{"compound": "Rb3Cu2NiBr8", "space_group": "P21/m", "method": "r2SCAN+U+rVV10", "volume [Å3/atom]": 30.6}
{"compound": "GaIn2I5", "space_group": "Cm", "method": "r2SCAN+rVV10", "volume [Å3/atom]": 44.5}
{"compound": "La3LuBeS7", "space_group": "P63", "method": "r2SCAN meta-GGA", "volume [Å3/atom]": 23.7}
{"compound": "Mg5NiRh4", "space_group": "P4/mmm", "method": "r2SCAN meta-GGA", "volume [Å3/atom]": 14.6}
{"compound": "Pt2MgSrGe2", "space_group": "P-3m1", "method": "r2SCAN meta-GGA", "volume [Å3/atom]": 20.1}
{"compound": "BaCs5I8", "space_group": "I-4", "method": "r2SCAN+rVV10", "volume [Å3/atom]": 48.7}
{"compound": "W2NiLa2Ra2O12", "space_group": "R-3m", "method": "r2SCAN+U", "volume [Å3/atom]": 13.8}
{"compound": "Ti6Al2P", "space_group": "P-62m", "method": "r2SCAN meta-GGA", "volume [Å3/atom]": 16.2}
{"compound": "EuRh2P2", "space_group": "I4/mmm", "method": "r2SCAN meta-GGA", "volume [Å3/atom]": 16.0}
{"compound": "Pt8Sr2P", "space_group": "Amm2", "method": "r2SCAN meta-GGA", "volume [Å3/atom]": 18.6}
{"compound": "Al3MgLa2", "space_group": "P6_3/mmc", "method": "r2SCAN meta-GGA", "volume [Å3/atom]": 23.6}
{"compound": "Ce2PdIn8", "space_group": "P4/mmm", "method": "r2SCAN meta-GGA", "volume [Å3/atom]": 24.8}
{"compound": "A-site-ordered perovskite ThMn4Cu3O12", "method": "r2SCAN+U", "volume [Å3/atom]": 10.0, "experimental value": "volume = 9.96 Å³/atom (diffraction)"}
{"compound": "Ni15Mn2La2", "space_group": "R-3m", "method": "r2SCAN meta-GGA", "volume [Å3/atom]": 13.1}
{"compound": "C17H13ClN4O", "space_group": "P-1", "method": "r2SCAN+rVV10", "volume [Å3/atom]": 10.0}
{"compound": "PtPdSb", "space_group": "P4/nmm", "method": "r2SCAN meta-GGA", "volume [Å3/atom]": 18.2}
{"compound": "Tl4TeS", "space_group": "C2/c", "method": "r2SCAN+rVV10", "volume [Å3/atom]": 31.1}
{"compound": "MnTbO4", "space_group": "I4_1/amd", "method": "r2SCAN+U", "volume [Å3/atom]": 13.2}
{"compound": "ScTl2CsF6", "space_group": "P2_1/c", "method": "r2SCAN meta-GGA", "volume [Å3/atom]": 20.4}
{"compound": "Rh2Ni5Co", "space_group": "I4/mmm", "method": "r2SCAN meta-GGA", "volume [Å3/atom]": 11.6}
{"compound": "Pu2DyCs2S6", "space_group": "C2/m", "method": "r2SCAN+rVV10", "volume [Å3/atom]": 31.4}
{"compound": "AuNiLa", "space_group": "C2/m", "method": "r2SCAN meta-GGA", "volume [Å3/atom]": 22.2}
{"compound": "HgRb2F5", "space_group": "C2/c", "method": "r2SCAN meta-GGA", "volume [Å3/atom]": 20.4}
{"compound": "Pd3Ni3Se8", "space_group": "R-3m", "method": "r2SCAN meta-GGA", "volume [Å3/atom]": 19.2}
{"compound": "IrBaGe2", "space_group": "Cmcm", "method": "r2SCAN meta-GGA", "volume [Å3/atom]": 22.9}
{"compound": "Ba3H5I", "space_group": "Cmcm", "method": "r2SCAN meta-GGA", "volume [Å3/atom]": 22.0}
{"compound": "NaLiCo2Cl6", "space_group": "C2/c", "method": "r2SCAN+U+rVV10", "volume [Å3/atom]": 22.5}
{"compound": "Hf2K5F13", "space_group": "C2/m", "method": "r2SCAN meta-GGA", "volume [Å3/atom]": 16.8}
{"compound": "Al4Ag8Ca", "space_group": "I4/mmm", "method": "r2SCAN meta-GGA", "volume [Å3/atom]": 17.7}
{"compound": "GaAu2AgCa", "space_group": "I-4m2", "method": "r2SCAN meta-GGA", "volume [Å3/atom]": 20.9}
{"compound": "BaHTe", "space_group": "R3m", "method": "r2SCAN+rVV10", "volume [Å3/atom]": 29.3}
{"compound": "CuIr6Ti5", "space_group": "Immm", "method": "r2SCAN meta-GGA", "volume [Å3/atom]": 14.6}